{"compound": "ordered Sc0.75In0.25N", "space_group": "Pm-3m, cubic", "system": "at 2.5 gigapascals", "method": "HSE12s", "computed minimum vertical band gap [eV]": 1.952}
{"compound": "body-centered tetragonal indium metal", "system": "under uniaxial strain of +2% in the [001] direction, other dimensions fixed", "method": "HISS", "average DOS within approximately ±0.2 eV of the Fermi level [states/eV per atom]": 0.359, "Fermi-surface average of vF [10⁵ m/s]": 18.18}
{"compound": "Li3CuCl4", "space_group": "I-42m", "method": "HSE06 hybrid DFT", "remark": "doubtful", "hole effective mass (harmonic mean over directions) [m_e]": 5.847}
{"compound": "InAl3Sb2As2", "space_group": "Amm2", "method": "SevenNet-0 (machine-learned potential)", "Hill-averaged shear modulus GH [GPa]": 20.28, "E_VRH [GPa]": 54.01, "Poisson's ratio (Hill)": 0.331, "theoretical Vickers hardness (Hv, empirical model) [GPa]": 3.063, "longitudinal wave velocity of the polycrystalline aggregate [km/s]": 4.299, "speed of sound (shear waves, polycrystal) [km/s]": 2.159}
{"compound": "Sc2Te", "space_group": "P63mc", "method": "HSE06 hybrid DFT", "B0 [GPa]": 60}
{"compound": "Zr3TaNi2", "space_group": "Fmm2", "method": "mBEEF", "remark": "doubtful: it includes the strain energy of another functional's geometry", "formation energy [eV per atom]": -0.3}
{"compound": "Mo2CrNa3O6", "space_group": "C2/m, monoclinic", "method": "DFT (PBEsol)", "remark": "not the ground state", "net magnetic moment μ [μB per atom]": 0.2}
{"compound": "V2HfS4Se2", "space_group": "P-3m1, trigonal", "method": "rVV10", "density ρ [g cm⁻³]": 5.047, "mean nearest-neighbour distance [angstrom]": 2.480, "lattice constant a [angstrom]": 3.495, "unit-cell edge length c [angstrom]": 17.62, "average nearest-neighbor distance at the 6-coordinate Hf site [angstrom]": 2.533}
{"compound": "ZnPdLaCa", "space_group": "F-43m, cubic", "system": "lattice fixed to that of CaLaPdAu", "method": "HSE06 hybrid DFT", "computed energy gap [eV]": 0.0}
{"compound": "half-Heusler NbRuSb", "space_group": "F-43m", "method": "DFT (PBEsol)", "computed minimum vertical band gap [eV]": 1.403}
{"compound": "Sc2NiMg", "space_group": "P4/mmm, tetragonal", "method": "r2SCAN meta-GGA", "volume per atom [Å³/atom]": 19}
{"compound": "Sn2Ta2S7Se", "space_group": "P3m1, trigonal", "method": "r2SCAN+D3(BJ)", "lattice constant a [angstrom]": 3.530, "unit-cell edge length c [angstrom]": 23.92, "density ρ [g cm⁻³]": 5.806, "mean nearest-neighbour distance [angstrom]": 2.524, "minimum first-shell distance around S [angstrom]": 2.487, "maximum distance from S to its first-shell neighbors [angstrom]": 2.537}
{"compound": "Pb5S4Se", "space_group": "I4/mmm", "method": "AM05", "formation energy [eV per atom]": -0.5}
{"compound": "Sn7Ge", "space_group": "Cm", "method": "HSE06 hybrid DFT", "average DOS within approximately ±0.2 eV of the Fermi level [states/eV per atom]": 0.031}
{"compound": "SnMgNa2Br6", "space_group": "R3, rhombohedral", "method": "DFT (PBEsol)", "elastic tensor component C13 [GPa]": 19.84, "elastic tensor component C33 [GPa]": 35.08, "elastic tensor component C44 [GPa]": 11.81, "Poisson's ratio (Hill)": 0.334, "longitudinal wave velocity of the polycrystalline aggregate [km/s]": 3.130, "speed of sound (shear waves, polycrystal) [km/s]": 1.561}
{"compound": "HfPbSe3", "space_group": "P-1, triclinic", "method": "AM05", "remark": "doubtful: it includes the strain energy of another functional's geometry", "formation energy [eV per atom]": -0.9}
{"compound": "indium gallium zinc oxide", "space_group": "R3m, rhombohedral", "system": "-1.5% [1-100] uniaxial strain", "method": "mBJ", "computed minimum vertical band gap [eV]": 2.891, "observed": "unstrained InGaZnO4 (R-3m): band gap = 3.27 eV (powder, optical gap)"}
{"compound": "double perovskite YBa2SbO6", "method": "PET-OMAD-S (machine-learned potential)", "volume per atom [Å³/atom]": 15}
{"compound": "LiAu", "space_group": "Pmma, orthorhombic", "method": "DFT (PBEsol)", "average DOS within approximately ±0.4 eV of the Fermi level [states/eV per atom]": 0.238, "highest zone-center phonon frequency of the computed cell [cm^-1]": 366.1}
{"compound": "SnLi2RbCsSe4", "space_group": "P2, monoclinic", "method": "N12-SX", "computed energy gap [eV]": 2.7}
{"compound": "PbCs2Sb2", "space_group": "Ibam, orthorhombic", "method": "PET-OMAD-S (machine-learned potential)", "highest zone-center phonon frequency of the computed cell [cm^-1]": 147.3}
{"compound": "Mg3RhCu2", "space_group": "P-3m1", "method": "TASK", "computed energy gap [eV]": 0.0}
{"compound": "CaRuCoAs2", "space_group": "I-4m2", "method": "HSE06 hybrid DFT", "remark": "doubtful: it relaxed to a cell whose proportions differ from the given one's by over 8%", "lowest zone-centre optic mode frequency (negative when imaginary) [cm^-1]": 152.7}
{"compound": "RuTaP", "space_group": "F-43m, cubic", "method": "SCAN+rVV10", "average electron effective mass [m_e]": 0.29}
{"compound": "CrP", "space_group": "I41md", "method": "HSEsol", "average DOS within approximately ±0.2 eV of the Fermi level [states/eV per atom]": 0.580, "Fermi-surface average of vF [10⁵ m/s]": 3.730}
{"compound": "ordered Mg0.2Zn0.8Se", "space_group": "I-4m2, tetragonal", "method": "DFT-LDA", "volume per atom [Å³/atom]": 22}
{"compound": "CdSnO3", "space_group": "P21/m", "method": "r2SCAN+D3(BJ)", "lowest zone-centre optic mode frequency (negative when imaginary) [cm^-1]": 55.04, "average electronic part of the relative permittivity": 3.983, "static refractive index n(0) averaged over directions": 1.996}
{"compound": "AgMg2BaSi", "space_group": "I4mm, tetragonal", "method": "HSE06 hybrid DFT", "formation energy [eV per atom]": -0.3}
{"compound": "3R-silver aluminium oxide", "system": "[0001]–[11-20] shear strain: +1.5%", "method": "r2SCAN meta-GGA", "remark": "without LO-TO splitting", "highest phonon wavenumber at q = 0 (without LO–TO splitting) [cm^-1]": 712, "observed": "unstrained AgAlO2 (3-layer polytype, R-3m): highest zone-centre phonon = 711 cm⁻¹ (powder, Raman)"}
{"compound": "Na2YLiI5Br", "space_group": "P1", "method": "DFT (PBEsol)", "remark": "doubtful", "hole effective mass (harmonic mean over directions) [m_e]": 0.862}
{"compound": "Sn2Zn2S3Se", "space_group": "P3m1", "method": "SCAN", "volume per atom [Å³/atom]": 26}
{"compound": "MgPdO3", "space_group": "P6322", "method": "r2SCAN+D3(BJ)", "formation energy [eV per atom]": -1.4}